{"compound": "Zr₃RhCu₂Al₃", "space_group": "P6̄2m, No. 189", "method": "HSE", "formation energy [eV per atom]": -0.66}
{"compound": "InGaSe3", "space_group": "Cmc21", "system": "sheet, 1 layer", "method": "N12", "remark": "doubtful: it includes the strain energy of another functional's geometry", "formation energy [eV per atom]": -0.52}
{"compound": "MgPt₄Pd₄", "space_group": "I4/mmm, No. 139", "method": "vdW-DF2", "formation energy [eV per atom]": -0.29}
{"compound": "Bi₄Sb₂S₂Te₇", "space_group": "P1, No. 1", "method": "HSE06+D3(BJ)", "remark": "doubtful: it includes the strain energy of another functional's geometry", "formation energy [eV per atom]": -0.18}
{"compound": "Sn4SeS3C4N4F4", "space_group": "Pm", "method": "optPBE-vdW", "formation energy [eV per atom]": -0.72}
{"compound": "Ba₂CPNBr₂", "space_group": "Cm, No. 8", "method": "GGA-PBEsol", "formation energy [eV per atom]": -1.32}
{"compound": "Sn₃SiGe", "space_group": "R3m, No. 160", "method": "r²SCAN", "formation energy [eV per atom]": 0.10}
{"compound": "ZrTe3", "space_group": "P21/m", "system": "sheet, 1 layer", "method": "rVV10", "formation energy [eV per atom]": -0.57}
{"compound": "WSi₂O₆", "space_group": "C2/c, No. 15", "method": "HSE", "formation energy [eV per atom]": -2.44}
{"compound": "HfVS₂Se₂", "space_group": "C2/m, No. 12", "method": "r²SCAN+D3(BJ)", "remark": "doubtful: it includes the strain energy of another functional's geometry", "formation energy [eV per atom]": -1.29}
{"compound": "Y2Cu8AlGa3", "space_group": "P-4m2", "method": "GGA-PBEsol", "formation energy [eV per atom]": -0.31}
{"compound": "InSnTe", "space_group": "R3̄m, No. 166", "method": "rev-vdW-DF2", "formation energy [eV per atom]": -0.19}
{"compound": "Sb₄STe₅", "space_group": "Cm, No. 8", "system": "isolated sheet, 1L nanosheet", "method": "rVV10", "formation energy [eV per atom]": -0.06}
{"compound": "SrAg2TeS", "space_group": "Cmcm", "method": "DFT-LDA", "remark": "doubtful: it includes the strain energy of another functional's geometry", "formation energy [eV per atom]": -0.79}
{"compound": "TiFe3Al2", "space_group": "P4/mmm", "method": "mBEEF", "remark": "doubtful: it includes the strain energy of another functional's geometry", "formation energy [eV per atom]": -0.37}
{"compound": "VSnO4", "space_group": "I41md", "method": "HSE", "remark": "doubtful: it includes the strain energy of another functional's geometry", "formation energy [eV per atom]": -2.09}
{"compound": "Bi2O2Se", "space_group": "C2/c", "method": "DFT-LDA", "formation energy [eV per atom]": -0.86, "lab value": "Bi2O2Se (I4/mmm): formation enthalpy = -438 kJ/mol (give or take 0.035, at 298 K, from decomposition pressures)"}
{"compound": "Sr2Ni3Pd3Sn", "space_group": "P1", "method": "r²SCAN+rVV10", "formation energy [eV per atom]": -0.27}
{"compound": "BaGeAs₂", "space_group": "I4̄2d, No. 122", "method": "r²SCAN+D3(BJ)-ATM", "formation energy [eV per atom]": -0.72}
{"compound": "ZnSn₂Bi", "space_group": "R3m, No. 160", "method": "PET-MAD-S 1.6 (machine-learned potential)", "formation energy [eV per atom]": 0.16}
{"compound": "Hf₂ZrTi₃In₂", "space_group": "Fmmm, No. 69", "method": "vdW-DF-cx", "remark": "doubtful: it includes the strain energy of another functional's geometry", "formation energy [eV per atom]": -0.14}
{"compound": "PbMnBr4", "space_group": "P2/m", "method": "SevenNet-0+D3(BJ) (machine-learned potential)", "formation energy [eV per atom]": -1.08}
{"compound": "MgLi₂SiSe₄", "space_group": "I4̄2m, No. 121", "method": "PET-OMat-S (machine-learned potential)", "formation energy [eV per atom]": -0.98}
{"compound": "Tl2SeI4", "space_group": "I4/mmm", "method": "r²SCAN", "formation energy [eV per atom]": -0.54}